Comparing methods with experiment: volume

LaB2O4Cl (P-1). Experiment gives 13.53 Å³/atom (diffraction). Calculations give 13.57 Å³/atom with r²SCAN, 13.27 Å³/atom with GGA-PBEsol, 13.92 Å³/atom with GGA-PBE, 12.99 Å³/atom with PBEsol+D3 and 14.04 Å³/atom with MACE-MPA-0 (machine-learned potential).

half-Heusler LuNiSb. Experiment gives 20.04 Å³/atom (diffraction). Calculations give 18.97 Å³/atom with LDA, 20.63 Å³/atom with GGA-PBE, 19.49 Å³/atom with MS2, 19.71 Å³/atom with GGA-PBEsol and 19.68 Å³/atom with WC.

Na3MoCl6 (P-31c). Measurements give 25.05 Å³/atom (293 K, diffraction). Calculations give 24.39 Å³/atom with r²SCAN+U+rVV10, 24.23 Å³/atom with r²SCAN+rVV10, 26.04 Å³/atom with GGA-PBE and 25.08 Å³/atom with r²SCAN+U.

Sm8CrTe13Cl (Cmc21). Experiment gives 29.10 Å³/atom (153 K, diffraction). Calculations give 29.43 Å³/atom with r²SCAN+rVV10.

Ba2As (I4/mmm). Measurements give 38.07 Å³/atom (diffraction). Calculations give 36.11 Å³/atom with PET-OMAD-S (machine-learned potential), 38.25 Å³/atom with HSE, 38.24 Å³/atom with HSE03, 34.27 Å³/atom with LDA and 37.96 Å³/atom with r²SCAN.

Ba5In2Al2IrO13Cl (P63/mmc). Measurements give 15.55 Å³/atom (diffraction). Calculations give 15.71 Å³/atom with r²SCAN.

Cs2HgSe2 (Pbam). Experiment gives 39.83 Å³/atom (100 K, diffraction). Calculations give 40.72 Å³/atom with rVV10, 37.09 Å³/atom with LDA, 43.69 Å³/atom with GGA-PBE, 39.82 Å³/atom with vdW-DF3-opt2 and 42.7 Å³/atom with PBE0.

C3H8O6P2Zn (P21/c). Experiment gives 9.81 Å³/atom (100 K, diffraction). Calculations give 9.49 Å³/atom with r²SCAN+rVV10.

FeC6N2H4Br2 (Pmc21). In the lab it is 14.87 Å³/atom (298 K, diffraction). Calculations give 14.26 Å³/atom with r²SCAN+rVV10.

YbRhAl (Pnma). Measurements give 18.35 Å³/atom (293 K, diffraction). Calculations give 18.67 Å³/atom with r²SCAN.

EuHP4O12 (P-1). Measurements give 13.01 Å³/atom (diffraction). Calculations give 12.86 Å³/atom with r²SCAN.

YbAg (Pnma). Experiment gives 26.72 Å³/atom (diffraction). Calculations give 25.2 Å³/atom with r²SCAN.